First-principles data

The (210) surface plane of copper (Cu) [#225] (unreconstructed, vicinal to (110)) was studied in RPBE on rescaled PBEsol geometries (remark: not checked against measurements), where its E_vac − EF equals 4.12 eV. Experimentally, the (210) surface of Cu (Fm-3m) has a work function of 4.37 eV ((210) face).
Within r2SCAN+rVV10, Ru(0001), with a full layer of H in fcc hollows is found to have an E_vac − EF of 5.08 eV.